Calculated properties

Hf₂Sn₂S₃Se₅ (Cm), two-dimensional crystal, 1L by PBE+D3(BJ) → ΔH_f -0.85 eV atom⁻¹
Mg₃ZnSi₄N₈ (P1) by PET-OMat-S (machine-learned potential) → ΔH_f -1.14 eV atom⁻¹
GeNiSi (F-43m) by PET-OMat-S (machine-learned potential) → ΔH_f -0.23 eV atom⁻¹
In₂O₃ (diindium trioxide) (Pbcn) by BLYP (remark: doubtful: it includes the strain energy of another functional's geometry) → ΔH_f -1.44 eV atom⁻¹ [observed: In2O3 (Ia-3): formation enthalpy = -925.8 kJ/mol (298 K, Kubaschewski thermochemical tables)]